First-principles data

At the DFT-PBEsol level, orthorhombic Ga3P2As(100) (space group Imm2, No. 44) (5.8 Å thick layer) shows an average nearest-neighbor distance of 2.356 Å, a separation of the film's two opposite outermost atomic planes of 4.462 Å and a min. internuclear distance of 2.323 Å.

According to DFT (LDA), hexagonal CrSn2(0001) (space group P6422, No. 181) (5.0 Å thick layer) has a WF of 4.33 eV.

At the DFT-PBEsol level, orthorhombic HfTi2C3 (space group Immm, No. 71) shows an average volume per atom of 10.7 Å^3/atom.

At the DFT-PBE level, tetragonal LaLuAl2O6 (space group I-42m, No. 121) shows a heat of formation of -3.25 eV per atom.

According to DFT-PBEsol, monoclinic Cd2Hg3ZnSe3Te3 (space group Cm, No. 8) has a calculated band gap of 0.00 eV.

According to DFT (LDA), the (010) surface of Ta2NbCN2 (space group Amm2) (13.7 Å film) has a DOS within ~0.2 eV of E_F of 0.419 states/eV per atom.

According to HSE06@PBE, an atomically thin sheet of rhombohedral In2TeSe (space group R3m, No. 160) (1L) (remark: doubtful) has an ionization energy of 5.66 eV.

At the MACE-MPA-0 (machine-learned potential) level, Ta2Co (space group I4/mcm) shows an average volume per atom of 15.6 Å^3/atom. Experimentally, it has a volume of 15.49 Å³/atom (diffraction).

According to PW91, F substituting for O in thenardite (Na2SO4) (space group Fddd) (1 in 16) has a total spin magnetic moment of the cell of 1 Bohr magnetons and a largest local magnetic moment (spin contribution) of 0.259 Bohr magnetons.

At the PET-MAD-S 1.6 (machine-learned potential) level, orthorhombic MoRuN2 (space group Pnnm, No. 58) shows a bulk modulus of 291 GPa.

At the DFT-PBE level, the (100) surface of Ni3Fe (space group I4/mmm) (7.1 Å film) shows a DOS within ~0.2 eV of E_F of 1.167 states/eV per atom, a spin polarization near the Fermi level of -65.84 % and a largest local magnetic moment (spin contribution) of 3.017 Bohr magnetons.

At the optB88-vdW level, an atomically thin sheet of trigonal Ga2SeS (space group P3m1, No. 156) (2L) shows a calculated direct band gap of 1.852 eV.

At the DFT-r2SCAN level, hexagonal SrAlSi (space group P-6m2, No. 187) shows a DOS within ~0.2 eV of E_F of 0.387 states/eV per atom and an average v_F of 6.009 10⁵ m/s.

At the SevenNet-0 (machine-learned potential) level, Al3GaP3As (space group Cm) shows a maximum zone-centre vibrational frequency of the computational cell of 394.2 cm^-1.

According to DFT-PBEsol, trigonal CoAgAl(11-20) (space group P3m1, No. 156) (5.6 Å thick layer) has a DOS within ~0.2 eV of E_F of 0.964 states/eV per atom, a spin polarization near the Fermi level of -59.30 % and a largest local magnetic moment (spin contribution) of 1.556 Bohr magnetons.

According to DFT-r2SCAN, monoclinic PtPd2NiGe4 (space group Pm, No. 6) has a DOS within ~0.4 eV of E_F of 0.292 states/eV per atom.

According to DFT-PBEsol, hexagonal LiRh(11-20) (space group P-6m2, No. 187) (5.3 Å thick layer) has an average nearest-neighbor distance of 2.526 Å, a separation of the film's two opposite outermost atomic planes of 4.796 Å and a min. internuclear distance of 2.422 Å.

At the MS2 level, a neutral tantalum monovacancy (VTa) (site 2 of 3) in trigonal HfTa2C3 (space group P-3m1, No. 164) (48-atom supercell, referenced to the pure elements) (remark: doubtful: it includes the strain energy of another functional's geometry) shows an E_f of 4.62 eV.

According to DFT-PBEsol, substitutional copper on the zinc site (CuZn) (site 2 of 3) in trigonal CdZn3O4 (space group P3m1, No. 156) (substituted fraction x = 1/12) has a calculated gap between the highest occupied and lowest unoccupied levels of 0.000 eV.

At the DFT-r2SCAN level, a neutral Ti vacancy (site 1 of 4) in Ti3CN2 (space group C2/m) (36-atom cell) shows a DOS within ~0.4 eV of E_F of 0.276 states/eV per atom.

At the DFT-PBE level, the (010) surface of Sc2InAlN4 (space group C2/m) (7.9 Å film) shows an average nearest-neighbor distance of 2.056 Å, a separation of the film's two opposite outermost atomic planes of 6.374 Å and a min. internuclear distance of 1.899 Å.

According to DFT-PBEsol, monoclinic MgCdZn2Si2O8 (space group C2, No. 5) has a crystallographic density D_x of 4.485 g/cm³, an average nearest-neighbor distance of 1.748 Å, a length of lattice vector a of 9.668 Å, a unit cell dimension b of 6.984 Å, a unit cell dimension c of 6.581 Å and an angle β between the conventional lattice vectors a and c of 131.2 deg.

According to DFT (LDA), hexagonal NiCu (space group P-6m2, No. 187) has an average v_F of 3.495 10⁵ m/s.

According to MEAM (force field), orthorhombic MnFe2Co2(010) (space group Imm2, No. 44) (6.9 Å thick layer) has a surface energy per unit area of 2.16 J/m^2.